Relaxed structures from a DFT study of interstitial Co in Bi2Se3 (R-3m)

They can include metastable forms and reference structures, such as a clean host or a free molecule. Learned potentials proposed many of the starting structures, and made any amorphous part.

A periodic cell (Bi20CoSe30, charge +1, atomic moments summing to 1.9 μB), relaxed in r2SCAN+rVV10 with forces of up to 0.18 eV/Å left:
51
Lattice="-10.3616 3.5894 0 -4.1447 -4.7858 -9.76 -6.217 -5.9823 9.76" pbc="T T T"
Se -14.495 -1.201 -9.752
Bi -8.269 -2.425 -7.853
Bi -12.413 -2.407 -7.808
Se -14.495 -3.596 -6.29
Se -10.327 -3.579 -6.27
Se -6.2 -3.595 -6.287
Se -12.419 -0.015 -6.272
Se -16.574 -4.797 -3.48
Se -12.445 -4.805 -3.48
Se -8.297 -4.798 -3.499
Se -14.529 -1.214 -3.498
Se -10.338 -1.204 -3.457
Se -6.162 -1.158 -3.518
Bi -10.371 -5.998 -1.953
Bi -6.255 -5.987 -1.959
Bi -12.439 -2.382 -1.966
Bi -18.65 -5.973 -1.938
Bi -14.51 -5.914 -1.869
Bi -8.345 -2.453 -1.873
Bi -4.152 -2.43 -1.937
Bi -10.288 1.145 -1.827
Se -10.306 -3.571 -0.067
Se -16.568 -7.175 0.004
Se -12.412 -7.186 -0.019
Se -8.284 -7.18 0.003
Se -14.506 -3.627 -0.04
Se -6.192 -3.586 -0.011
Se -12.421 -0.025 0.002
Se -8.274 -0.012 -0.012
Se -4.118 -0.006 -0.001
Bi -10.342 -8.448 1.903
Bi -16.6 -4.793 1.922
Bi -12.508 -4.777 1.915
Bi -8.199 -4.765 1.901
Bi -10.349 -1.213 1.948
Bi -2.054 -1.201 1.911
Bi -14.485 -1.173 1.953
Bi -6.17 -1.194 1.955
Se -10.356 -5.957 3.372
Se -14.488 -5.973 3.463
Se -6.189 -5.972 3.477
Se -12.43 -2.387 3.48
Se -8.251 -2.386 3.48
Se -4.119 -2.395 3.496
Co -10.151 -6.104 5.76
Se -8.182 -7.287 6.186
Se -10.376 -3.623 6.232
Se -14.501 -3.618 6.323
Se -6.218 -3.602 6.262
Bi -8.293 -4.76 7.812
Bi -12.429 -4.771 7.878

A periodic cell (Bi20CoSe30, charge +1, atomic moments summing to 1.9 μB), relaxed in r2SCAN+rVV10 with forces of up to 0.15 eV/Å left:
51
Lattice="-10.3616 3.5894 0 -4.1447 -4.7858 -9.76 -6.217 -5.9823 9.76" pbc="T T T"
Se -4.147 -4.782 -9.747
Bi -12.416 -2.466 -7.898
Bi -8.276 -2.414 -7.836
Se -14.476 -3.587 -6.292
Se -10.35 -3.593 -6.296
Se -6.201 -3.589 -6.277
Se -12.409 0.04 -6.25
Se -16.597 -4.806 -3.5
Se -12.432 -4.792 -3.488
Se -8.298 -4.796 -3.506
Se -14.52 -1.216 -3.492
Se -10.345 -1.205 -3.49
Se -6.23 -1.218 -3.484
Bi -14.51 -5.982 -1.967
Bi -6.244 -5.992 -1.967
Bi -12.425 -2.394 -1.958
Bi -8.295 -2.43 -1.958
Bi -18.652 -5.967 -1.918
Bi -10.365 -5.984 -1.925
Bi -4.22 -2.43 -1.913
Bi -10.268 1.176 -1.931
Se -16.569 -7.194 -0.013
Se -12.428 -7.181 -0.019
Se -8.296 -7.179 -0.017
Se -14.502 -3.585 -0.005
Se -10.353 -3.58 -0.009
Se -6.221 -3.604 -0.005
Se -8.271 0.028 0.03
Se -4.131 -0.013 -0.012
Se -12.468 -0.033 0.054
Bi -12.491 -4.745 1.816
Bi -10.354 -8.415 1.922
Bi -16.563 -4.814 1.869
Bi -8.26 -4.775 1.946
Bi -6.165 -1.213 1.948
Bi -2.042 -1.194 1.939
Bi -14.432 -1.146 1.861
Bi -10.338 -1.226 1.956
Se -14.494 -5.966 3.427
Se -12.441 -2.395 3.446
Se -6.237 -6.041 3.513
Se -8.249 -2.392 3.494
Se -4.114 -2.392 3.486
Se -10.468 -5.899 3.567
Co -8.484 -7.043 3.993
Se -14.503 -3.613 6.284
Se -10.357 -3.59 6.26
Se -6.212 -3.594 6.279
Se -8.271 -7.208 6.374
Bi -12.395 -4.791 7.829
Bi -8.288 -4.726 7.845

A periodic cell (Bi20CoSe30, charge +2, atomic moments summing to 2.8 μB), relaxed in r2SCAN+rVV10 with forces of up to 0.16 eV/Å left:
51
Lattice="-10.3616 3.5894 0 -4.1447 -4.7858 -9.76 -6.217 -5.9823 9.76" pbc="T T T"
Bi -12.477 -2.396 -7.846
Bi -8.339 -2.319 -7.829
Se -14.477 -3.597 -6.254
Se -10.379 -3.534 -6.284
Se -6.07 -3.453 -6.301
Se -12.576 0.132 -6.311
Co -4.144 -2.369 -4.893
Se -8.303 -4.762 -3.534
Se -16.612 -4.748 -3.541
Se -12.451 -4.736 -3.513
Se -6.069 -1.289 -3.472
Se -10.33 -1.225 -3.504
Se -14.477 -1.015 -3.482
Bi -18.67 -5.964 -1.985
Bi -10.396 -5.962 -1.981
Bi -14.546 -5.918 -1.979
Bi -6.266 -5.935 -2.01
Bi -10.302 1.16 -1.953
Bi -12.364 -2.365 -1.95
Bi -8.289 -2.435 -1.917
Bi -4.128 -2.36 -1.649
Se -12.488 -7.156 -0.102
Se -8.232 -7.114 -0.088
Se -10.35 -3.563 -0.071
Se -16.557 -7.193 -0.004
Se -14.51 -3.579 0.048
Se -8.303 0.052 -0.019
Se -6.268 -3.615 0.065
Se -12.372 0.016 0.079
Se -4.123 0.074 0.051
Bi -10.37 -8.371 1.624
Bi -12.496 -4.778 1.926
Bi -16.572 -4.706 1.894
Bi -8.231 -4.795 1.986
Bi -14.464 -1.181 1.958
Bi -10.315 -1.223 1.958
Bi -6.191 -1.176 1.963
Bi -2.006 -1.201 1.963
Se -10.383 -6.126 3.458
Se -6.196 -5.969 3.512
Se -14.53 -5.916 3.482
Se -12.41 -2.406 3.49
Se -8.248 -2.394 3.519
Se -4.118 -2.339 3.496
Se -6.234 -3.606 6.24
Se -10.384 -3.543 6.231
Se -8.428 -7.276 6.277
Se -14.48 -3.606 6.262
Bi -12.383 -4.745 7.823
Bi -8.347 -4.743 7.772
Se -16.593 -2.429 9.686

A periodic cell (Bi38CoSe57, charge +1, atomic moments summing to 2 μB), relaxed in r2SCAN+rVV10:
96
Lattice="-4.1447 9.5717 -9.76 -14.5063 3.5894 0 -4.1447 11.9646 9.76" pbc="T T T"
Bi -6.207 8.38 -7.795
Bi -12.439 11.943 -7.83
Bi -16.588 11.966 -7.829
Bi -8.288 11.972 -7.798
Se -4.137 7.174 -6.256
Se -14.516 10.765 -6.274
Se -10.366 10.773 -6.252
Se -6.203 10.78 -6.258
Se -12.434 14.339 -6.267
Se -16.572 14.364 -6.275
Se -8.301 14.378 -6.268
Se -10.376 5.972 -3.5
Se -6.214 5.978 -3.507
Se -16.57 9.575 -3.483
Se -12.442 9.579 -3.501
Se -8.289 9.574 -3.508
Se -4.13 9.564 -3.503
Se -14.52 13.18 -3.49
Se -10.362 13.184 -3.501
Se -6.213 13.169 -3.507
Se -8.274 16.746 -3.492
Se -16.57 16.753 -3.504
Se -12.432 16.846 -3.497
Bi -8.292 4.78 -1.96
Bi -10.372 8.372 -1.963
Bi -6.214 8.37 -1.964
Bi -12.438 11.982 -1.954
Bi -8.292 11.975 -1.962
Bi -18.654 15.553 -1.958
Bi -12.443 4.786 -1.919
Bi -4.141 4.808 -1.929
Bi -14.497 8.374 -1.928
Bi -16.584 11.964 -1.93
Bi -6.208 15.548 -1.926
Bi -14.52 15.574 -1.941
Bi -10.328 15.569 -1.927
Bi -16.568 19.126 -1.933
Bi -8.283 19.126 -1.932
Bi -12.424 19.148 -1.762
Se -10.357 3.612 0.02
Se -6.217 3.589 0.001
Se -2.078 3.568 -0.017
Se -12.42 7.185 0.005
Se -8.289 7.153 -0.033
Se -4.153 7.19 0.003
Se -14.484 10.761 0.016
Se -10.384 10.783 -0.033
Se -6.198 10.784 -0.034
Se -16.586 14.368 0.004
Se -12.422 14.355 0.013
Se -8.302 14.361 -0.013
Se -18.646 17.937 -0.001
Se -14.527 17.931 0.035
Se -10.34 17.933 0.034
Se -20.747 21.545 -0.014
Se -16.572 21.526 -0.002
Se -8.304 21.532 -0.003
Se -12.436 21.563 0.035
Bi -8.301 9.567 1.763
Bi -14.498 5.984 1.921
Bi -10.345 5.966 1.935
Bi -6.246 5.968 1.935
Bi -16.591 9.579 1.926
Bi -12.442 9.592 1.934
Bi -4.156 9.588 1.933
Bi -10.396 13.148 1.928
Bi -6.204 13.141 1.942
Bi -14.517 13.17 1.927
Bi -18.646 20.34 1.932
Bi -12.433 16.742 1.963
Bi -8.285 16.735 1.957
Bi -16.577 16.753 1.961
Bi -14.51 20.346 1.964
Se -14.507 8.384 3.478
Se -10.272 8.43 3.506
Se -6.305 8.419 3.501
Se -8.293 11.869 3.499
Se -16.594 11.968 3.48
Se -12.451 11.972 3.494
Se -14.512 15.548 3.509
Se -10.362 15.533 3.502
Se -6.204 15.535 3.492
Se -18.661 15.551 3.505
Se -12.436 19.143 3.509
Se -16.594 19.153 3.506
Co -8.293 9.57 4.878
Se -10.275 10.724 6.261
Se -6.309 10.714 6.257
Se -14.491 10.767 6.282
Se -12.423 14.338 6.27
Se -16.579 14.351 6.284
Se -8.29 14.376 6.269
Se -18.658 17.941 6.278
Bi -14.495 13.155 7.837
Bi -10.334 13.176 7.827
Bi -6.234 13.178 7.827

A periodic cell (Bi38CoSe57, charge +2, atomic moments summing to 2.7 μB), relaxed in r2SCAN+rVV10:
96
Lattice="-4.1447 9.5717 -9.76 -14.5063 3.5894 0 -4.1447 11.9646 9.76" pbc="T T T"
Bi -16.587 11.922 -7.78
Bi -12.432 11.95 -7.791
Bi -8.298 11.946 -7.841
Se -6.214 10.744 -6.292
Se -10.36 10.76 -6.255
Se -16.609 14.342 -6.282
Se -12.463 14.348 -6.258
Se -8.299 14.353 -6.293
Se -4.159 7.157 -6.247
Se -14.51 10.76 -6.235
Co -18.628 17.937 -4.246
Se -10.37 5.946 -3.519
Se -6.226 5.976 -3.514
Se -12.451 9.534 -3.525
Se -16.596 9.558 -3.504
Se -8.313 9.569 -3.507
Se -4.155 9.577 -3.468
Se -10.357 13.132 -3.495
Se -14.517 13.161 -3.49
Se -6.114 13.197 -3.474
Se -12.433 16.711 -3.465
Se -8.262 16.708 -3.476
Se -16.664 16.779 -3.455
Se -18.646 20.22 -3.454
Bi -4.158 4.765 -1.954
Bi -10.388 8.317 -1.976
Bi -14.529 8.355 -1.953
Bi -6.257 8.372 -1.968
Bi -12.465 11.92 -1.991
Bi -8.295 19.098 -1.956
Bi -8.272 4.788 -1.947
Bi -16.59 11.945 -1.948
Bi -8.377 11.906 -1.883
Bi -10.341 15.534 -1.939
Bi -12.414 19.122 -1.916
Bi -18.648 15.482 -1.796
Bi -14.397 15.481 -1.825
Bi -6.246 15.556 -1.786
Bi -16.52 19.155 -1.786
Se -10.309 10.787 -0.069
Se -10.374 3.528 -0.044
Se -6.232 3.58 0.004
Se -2.091 3.568 -0.027
Se -12.43 7.157 -0.03
Se -8.313 7.165 -0.002
Se -4.191 7.183 -0.017
Se -6.244 10.744 0.018
Se -14.499 10.754 -0.02
Se -16.576 14.324 0.033
Se -12.476 14.345 -0.04
Se -8.306 14.323 0.022
Se -14.497 17.913 0.036
Se -10.358 17.909 0.011
Se -20.733 21.521 0.026
Se -16.584 21.529 0.031
Se -12.44 21.509 0.008
Se -8.296 21.478 -0.016
Se -18.66 17.921 0.062
Bi -14.531 5.812 1.809
Bi -16.726 9.614 1.807
Bi -12.375 9.596 1.831
Bi -10.389 5.99 1.947
Bi -6.264 5.951 1.93
Bi -10.387 20.292 1.935
Bi -8.269 9.526 1.952
Bi -4.168 9.565 1.97
Bi -14.525 13.118 1.959
Bi -10.336 13.141 2.007
Bi -6.212 13.149 1.972
Bi -16.574 16.724 1.985
Bi -12.435 16.725 1.972
Bi -8.294 16.736 1.961
Bi -18.652 20.318 1.985
Bi -14.508 20.326 1.968
Se -14.51 8.36 3.197
Se -10.388 8.348 3.48
Se -6.238 8.348 3.513
Se -16.602 11.925 3.487
Se -12.431 11.91 3.49
Se -8.317 11.932 3.521
Se -18.662 15.532 3.53
Se -14.5 15.511 3.516
Se -10.365 15.524 3.526
Se -6.227 15.534 3.522
Se -16.577 19.124 3.523
Se -12.44 19.115 3.515
Se -18.676 17.927 6.246
Se -10.373 10.734 6.317
Se -6.225 10.732 6.262
Se -16.569 14.33 6.278
Se -12.446 14.342 6.295
Se -8.304 14.333 6.262
Bi -10.356 13.148 7.843
Bi -6.235 13.138 7.809
Bi -16.606 16.745 7.785
Bi -14.503 13.265 7.925

A periodic cell (Bi20CoSe30, charge +1, atomic moments summing to 1.9 μB), relaxed in r2SCAN+rVV10 with forces of up to 0.20 eV/Å left:
51
Lattice="-10.3616 3.5894 0 -4.1447 -4.7858 -9.76 -6.217 -5.9823 9.76" pbc="T T T"
Bi -12.451 -2.434 -7.803
Bi -8.285 -2.418 -7.809
Se -14.529 -3.614 -6.255
Se -10.356 -3.601 -6.27
Se -6.232 -3.614 -6.263
Se -12.456 -0.033 -6.271
Se -16.609 -4.838 -3.454
Se -12.387 -4.812 -3.509
Se -8.304 -4.828 -3.462
Se -14.531 -1.238 -3.456
Se -10.41 -1.247 -3.454
Se -6.271 -1.233 -3.471
Bi -18.626 -6.053 -1.863
Bi -14.512 -6.021 -1.933
Bi -10.342 -5.971 -1.858
Bi -6.231 -6.014 -1.916
Bi -8.331 -2.432 -1.93
Bi -4.222 -2.425 -1.936
Bi -10.405 1.171 -1.942
Bi -12.48 -2.356 -1.838
Se -16.606 -7.198 -0.014
Se -12.451 -7.209 0.006
Se -8.302 -7.22 0.025
Se -14.53 -3.64 0.014
Se -10.374 -3.618 0.018
Se -6.246 -3.626 0.022
Se -12.481 -0.051 -0.018
Se -8.285 -0.015 -0.024
Se -4.17 -0.039 0.02
Se -10.382 3.537 0.018
Bi -10.372 -8.419 1.929
Bi -8.312 -4.895 1.931
Bi -12.446 -4.838 1.922
Bi -14.559 -1.235 1.936
Bi -10.471 -1.207 1.943
Bi -6.168 -1.207 1.932
Bi -16.585 -4.826 1.976
Bi -2.086 -1.21 1.973
Se -8.339 -2.406 3.392
Se -14.506 -6.009 3.497
Se -10.384 -6.029 3.491
Se -6.234 -6.016 3.516
Se -12.453 -2.416 3.486
Se -4.157 -2.422 3.503
Co -8.318 -2.425 5.78
Se -8.338 -7.23 6.287
Se -10.375 -3.674 6.255
Se -14.527 -3.635 6.312
Se -6.258 -3.626 6.263
Bi -12.544 -4.866 7.925
Bi -8.331 -4.874 7.873

A periodic cell (Bi20CoSe30, charge +2, atomic moments summing to 2.8 μB), relaxed in r2SCAN+rVV10 with forces of up to 0.18 eV/Å left:
51
Lattice="-10.3616 3.5894 0 -4.1447 -4.7858 -9.76 -6.217 -5.9823 9.76" pbc="T T T"
Bi -12.405 -2.386 -7.748
Bi -8.23 -2.413 -7.749
Se -14.465 -3.604 -6.197
Se -10.343 -3.551 -6.213
Se -6.192 -3.617 -6.207
Se -12.453 0.035 -6.233
Se -16.603 -4.758 -3.478
Se -12.458 -4.817 -3.465
Se -8.33 -4.771 -3.495
Se -14.523 -1.167 -3.461
Se -10.375 -1.189 -3.482
Se -6.187 -1.066 -3.409
Bi -8.328 -2.373 -1.96
Bi -18.598 -5.965 -1.882
Bi -14.574 -5.964 -1.935
Bi -10.382 -5.985 -1.934
Bi -6.262 -5.937 -1.932
Bi -12.466 -2.394 -1.929
Bi -4.105 -2.388 -1.897
Bi -10.382 1.126 -1.863
Se -14.569 -3.587 -0.056
Se -10.387 -10.72 0.03
Se -12.453 -7.225 -0.012
Se -8.273 -7.209 0.044
Se -10.307 -3.549 -0.032
Se -12.403 0.008 -0.012
Se -16.559 -7.133 0.094
Se -6.231 -3.591 0.092
Se -8.339 -0.039 0.104
Se -4.085 0.011 0.13
Bi -12.443 -4.798 1.669
Bi -10.407 -8.392 1.971
Bi -16.621 -4.74 1.981
Bi -8.302 -4.728 1.958
Bi -14.596 -1.195 1.962
Bi -10.293 -1.209 2.013
Bi -6.179 -1.193 2.007
Bi -2.029 -1.242 2.005
Se -14.357 -5.85 3.508
Se -6.243 -5.942 3.528
Se -10.514 -5.849 3.511
Se -12.461 -2.505 3.481
Se -4.129 -2.42 3.538
Se -8.266 -2.389 3.56
Co -12.441 -4.587 4.881
Se -8.271 -7.223 6.312
Se -14.36 -3.699 6.327
Se -10.512 -3.704 6.31
Se -6.19 -3.629 6.315
Bi -8.224 -4.847 7.862
Bi -12.417 -4.783 8.14

A periodic cell (Bi20CoSe30, charge +2, atomic moments summing to 2.7 μB), relaxed in r2SCAN+rVV10 with forces of up to 0.12 eV/Å left:
51
Lattice="-10.3616 3.5894 0 -4.1447 -4.7858 -9.76 -6.217 -5.9823 9.76" pbc="T T T"
Se -14.469 -1.205 -9.753
Bi -8.395 -2.358 -7.867
Bi -12.453 -2.404 -7.803
Se -6.195 -3.582 -6.536
Se -10.316 -3.564 -6.273
Se -12.391 0.011 -6.262
Se -14.473 -3.593 -6.232
Co -6.172 -3.607 -4.214
Se -16.565 -4.776 -3.47
Se -12.379 -4.812 -3.469
Se -8.152 -4.741 -3.461
Se -6.18 -1.305 -3.463
Se -14.552 -1.171 -3.479
Se -10.302 -1.243 -3.409
Bi -18.674 -5.975 -1.971
Bi -14.492 -5.97 -1.972
Bi -10.429 -6.085 -1.856
Bi -10.309 1.201 -1.919
Bi -6.153 -6.031 -1.822
Bi -12.301 -2.482 -1.843
Bi -8.255 -2.371 -1.804
Bi -4.064 -2.395 -1.801
Se -12.346 -7.153 -0.053
Se -16.574 -7.209 -0.049
Se -8.246 -7.172 0.009
Se -14.461 -3.628 0.025
Se -10.386 -3.589 -0.014
Se -12.387 -0.05 0.023
Se -8.252 0.002 0.042
Se -4.108 0.002 0.015
Se -6.172 -3.604 0.059
Bi -10.206 -8.336 1.874
Bi -2.022 -1.33 1.877
Bi -16.525 -4.762 1.999
Bi -12.398 -4.809 1.996
Bi -8.207 -4.792 1.999
Bi -14.449 -1.223 1.961
Bi -10.291 -1.22 2.014
Bi -6.165 -1.22 1.951
Se -14.489 -5.993 3.515
Se -10.303 -5.986 3.501
Se -6.184 -5.984 3.538
Se -12.384 -2.406 3.521
Se -8.223 -2.397 3.535
Se -4.088 -2.41 3.491
Se -8.272 -7.225 6.313
Se -14.472 -3.601 6.289
Se -10.355 -3.617 6.298
Se -6.23 -3.613 6.26
Bi -8.277 -4.826 7.826
Bi -12.409 -4.692 7.916

A periodic cell (Bi20CoSe30, charge +2, net moment 3 μB), relaxed in HSE06 with forces of up to 0.11 eV/Å left:
51
Lattice="-10.3616 3.5894 0 -4.1447 -4.7858 -9.76 -6.217 -5.9823 9.76" pbc="T T T"
Bi -12.564 -2.356 -7.884
Bi -8.11 -2.342 -7.908
Se -10.341 -3.585 -6.627
Se -14.462 -3.555 -6.295
Se -6.167 -3.573 -6.292
Se -12.422 -0.008 -6.278
Co -10.319 -3.601 -4.265
Se -16.533 -4.82 -3.438
Se -8.331 -4.762 -3.421
Se -12.297 -4.745 -3.403
Se -10.32 -1.293 -3.402
Se -14.438 -1.249 -3.389
Se -6.198 -1.245 -3.422
Bi -18.644 -5.964 -1.96
Bi -4.093 -2.395 -1.911
Bi -14.603 -6.102 -1.835
Bi -6.047 -6.091 -1.819
Bi -10.296 -6.033 -1.815
Bi -12.401 -2.37 -1.792
Bi -8.209 -2.384 -1.788
Bi -10.338 1.328 -1.819
Se -16.489 -7.154 -0.054
Se -12.394 -7.167 0.01
Se -8.234 -7.215 0.026
Se -6.166 -3.653 0.024
Se -14.53 -3.601 -0.016
Se -12.392 0.007 0.046
Se -8.263 0.003 0.016
Se -4.106 -0.01 0.006
Se -10.309 -3.603 0.069
Bi -6.173 -1.355 1.848
Bi -10.303 -1.219 1.942
Bi -2.092 -1.207 1.946
Bi -10.308 -8.344 1.987
Bi -16.537 -4.805 1.991
Bi -12.351 -4.798 1.997
Bi -8.219 -4.814 1.953
Bi -14.436 -1.229 2.001
Se -14.444 -5.987 3.48
Se -10.329 -5.986 3.513
Se -6.159 -6 3.504
Se -12.362 -2.398 3.506
Se -8.23 -2.418 3.464
Se -4.113 -2.406 3.49
Se -8.261 -7.175 6.322
Se -14.504 -3.604 6.324
Se -10.391 -3.623 6.29
Se -6.202 -3.579 6.309
Bi -12.439 -4.832 7.837
Bi -8.317 -4.766 7.795
Se -16.586 -2.418 9.71

A periodic cell (Bi20CoSe30, charge +1, net moment 2 μB), relaxed in HSE06:
51
Lattice="-10.3616 3.5894 0 -4.1447 -4.7858 -9.76 -6.217 -5.9823 9.76" pbc="T T T"
Bi -12.444 -2.393 -7.856
Bi -8.314 -2.342 -7.848
Se -14.478 -3.59 -6.31
Se -10.358 -3.547 -6.313
Se -6.127 -3.506 -6.322
Se -12.52 0.078 -6.325
Co -4.146 -2.375 -4.895
Se -16.597 -4.757 -3.482
Se -12.45 -4.751 -3.465
Se -8.298 -4.772 -3.478
Se -10.348 -1.216 -3.471
Se -6.125 -1.238 -3.456
Se -14.489 -1.09 -3.471
Bi -18.661 -5.963 -1.953
Bi -6.247 -5.945 -1.967
Bi -10.389 -5.953 -1.943
Bi -14.535 -5.934 -1.94
Bi -12.392 -2.355 -1.943
Bi -8.289 -2.413 -1.918
Bi -10.334 1.179 -1.938
Bi -4.13 -2.367 -1.779
Se -12.462 -7.161 -0.063
Se -8.251 -7.133 -0.056
Se -16.562 -7.183 -0.002
Se -14.513 -3.58 0.026
Se -10.348 -3.561 -0.049
Se -6.247 -3.597 0.035
Se -12.398 0.02 0.04
Se -8.299 0.043 -0.021
Se -4.131 0.05 0.021
Bi -10.364 -8.358 1.758
Bi -12.464 -4.784 1.921
Bi -8.256 -4.789 1.943
Bi -16.576 -4.73 1.893
Bi -14.465 -1.185 1.921
Bi -10.329 -1.211 1.916
Bi -6.192 -1.171 1.93
Bi -2.026 -1.198 1.937
Se -6.198 -5.956 3.45
Se -14.513 -5.926 3.441
Se -12.411 -2.391 3.447
Se -4.129 -2.354 3.449
Se -10.374 -6.049 3.452
Se -8.258 -2.384 3.452
Se -8.371 -7.224 6.296
Se -14.501 -3.594 6.299
Se -6.23 -3.593 6.295
Se -10.382 -3.549 6.279
Bi -12.407 -4.746 7.836
Bi -8.338 -4.749 7.798
Se -16.584 -2.405 9.716

A periodic cell (Bi20CoSe30, net moment 1 μB), relaxed in HSE06:
51
Lattice="-10.3616 3.5894 0 -4.1447 -4.7858 -9.76 -6.217 -5.9823 9.76" pbc="T T T"
Bi -12.417 -2.465 -7.917
Bi -8.242 -2.425 -7.852
Se -10.35 -3.616 -6.363
Se -14.475 -3.594 -6.336
Se -6.191 -3.558 -6.316
Se -12.36 0.044 -6.252
Se -16.568 -4.815 -3.493
Se -12.455 -4.789 -3.482
Se -8.29 -4.783 -3.487
Se -14.484 -1.199 -3.485
Se -10.347 -1.222 -3.437
Se -6.268 -1.232 -3.425
Bi -18.647 -5.965 -1.953
Bi -6.219 -5.998 -1.995
Bi -14.483 -5.975 -1.923
Bi -10.373 -5.984 -1.948
Bi -4.239 -2.458 -1.881
Bi -12.416 -2.406 -1.933
Bi -8.303 -2.438 -1.921
Bi -10.297 1.23 -1.938
Se -8.266 -7.201 -0.137
Se -10.342 -10.746 -0.015
Se -16.588 -7.188 -0.022
Se -12.407 -7.164 -0.021
Se -14.499 -3.579 0.017
Se -10.387 -3.616 0
Se -6.204 -3.631 -0.03
Se -12.469 -0.023 0.039
Se -8.297 0.048 0.011
Se -4.129 -0.008 -0.017
Bi -14.414 -1.141 1.82
Bi -16.529 -4.815 1.884
Bi -12.456 -4.763 1.857
Bi -10.305 -1.259 1.944
Bi -6.203 -1.265 1.931
Bi -2.011 -1.142 1.915
Bi -10.205 -8.248 2.01
Bi -8.305 -5.008 2.004
Se -14.516 -5.975 3.408
Se -12.427 -2.376 3.41
Se -4.103 -2.368 3.422
Se -6.193 -6.069 3.506
Se -8.258 -2.425 3.46
Se -10.673 -5.846 3.828
Co -8.586 -6.952 3.889
Se -14.496 -3.653 6.281
Se -10.369 -3.571 6.318
Se -6.225 -3.592 6.281
Se -8.309 -7.174 6.355
Bi -12.409 -4.789 7.852
Bi -8.282 -4.743 7.861

A periodic cell (Bi20CoSe30, charge -1), relaxed in HSE06 with forces of up to 0.14 eV/Å left:
51
Lattice="-10.3616 3.5894 0 -4.1447 -4.7858 -9.76 -6.217 -5.9823 9.76" pbc="T T T"
Bi -12.435 -2.442 -7.912
Bi -8.28 -2.42 -7.86
Se -10.368 -3.611 -6.363
Se -14.479 -3.602 -6.345
Se -6.201 -3.574 -6.336
Se -12.381 0.057 -6.281
Se -16.602 -4.81 -3.477
Se -12.463 -4.781 -3.462
Se -8.306 -4.772 -3.454
Se -14.471 -1.202 -3.455
Se -10.324 -1.206 -3.427
Se -6.238 -1.219 -3.42
Bi -14.53 -5.96 -1.953
Bi -6.253 -5.981 -1.962
Bi -18.669 -5.958 -1.925
Bi -10.378 -5.968 -1.924
Bi -4.206 -2.452 -1.871
Bi -12.429 -2.392 -1.939
Bi -8.286 -2.408 -1.911
Bi -10.304 1.192 -1.914
Se -8.285 -7.158 -0.065
Se -10.357 -10.738 0.009
Se -16.585 -7.175 -0.004
Se -12.423 -7.182 -0.023
Se -14.506 -3.578 -0.016
Se -10.364 -3.62 0.015
Se -6.205 -3.645 -0.009
Se -12.435 -0.009 0.017
Se -8.284 0.03 0.023
Se -4.129 -0.02 -0.005
Bi -12.474 -4.767 1.819
Bi -14.426 -1.181 1.84
Bi -8.28 -4.874 1.944
Bi -16.546 -4.827 1.87
Bi -10.314 -1.253 1.938
Bi -6.195 -1.25 1.936
Bi -2.036 -1.194 1.905
Bi -10.335 -8.321 1.971
Se -14.525 -5.981 3.387
Se -12.417 -2.402 3.401
Se -4.113 -2.39 3.428
Se -6.119 -6.008 3.477
Se -8.262 -2.421 3.463
Se -10.596 -5.945 3.606
Co -8.376 -6.976 3.928
Se -14.491 -3.625 6.327
Se -10.372 -3.587 6.32
Se -6.232 -3.589 6.316
Se -8.291 -7.197 6.373
Bi -12.415 -4.796 7.853
Bi -8.299 -4.739 7.873

A periodic cell (Bi20CoSe30, charge +3, net moment 2 μB), relaxed in HSE06:
51
Lattice="-10.3616 3.5894 0 -4.1447 -4.7858 -9.76 -6.217 -5.9823 9.76" pbc="T T T"
Bi -12.492 -2.431 -7.862
Bi -8.355 -2.32 -7.843
Se -6.109 -3.475 -6.351
Se -12.601 0.105 -6.364
Se -14.486 -3.622 -6.275
Se -10.396 -3.546 -6.307
Co -4.141 -2.393 -4.884
Se -16.62 -4.755 -3.52
Se -12.459 -4.75 -3.496
Se -8.315 -4.782 -3.49
Se -10.327 -1.259 -3.461
Se -6.044 -1.301 -3.404
Se -14.488 -1.05 -3.426
Bi -18.67 -5.981 -1.992
Bi -10.413 -5.977 -1.98
Bi -6.266 -5.95 -1.99
Bi -14.543 -5.928 -1.976
Bi -8.286 -2.474 -1.889
Bi -12.36 -2.383 -1.943
Bi -10.287 1.124 -1.924
Bi -4.118 -2.388 -1.624
Se -12.519 -7.171 -0.112
Se -8.251 -7.147 -0.089
Se -10.336 -3.58 -0.073
Se -10.374 3.537 -0.079
Se -16.576 -7.206 -0.023
Se -8.283 0.027 0.016
Se -14.526 -3.601 0.065
Se -6.249 -3.623 0.081
Se -12.342 -0.008 0.104
Se -4.123 0.052 0.072
Bi -10.383 -8.382 1.616
Bi -12.503 -4.798 1.934
Bi -16.572 -4.705 1.882
Bi -8.231 -4.818 1.983
Bi -10.316 -1.252 1.969
Bi -14.448 -1.204 1.971
Bi -6.191 -1.201 1.984
Bi -2.018 -1.219 1.958
Se -10.373 -6.13 3.417
Se -6.184 -5.987 3.483
Se -14.535 -5.921 3.456
Se -12.401 -2.43 3.486
Se -8.24 -2.425 3.515
Se -4.107 -2.361 3.493
Se -8.39 -7.294 6.345
Se -14.464 -3.635 6.298
Se -10.374 -3.559 6.271
Se -6.245 -3.623 6.258
Bi -8.333 -4.764 7.796
Bi -12.37 -4.75 7.855
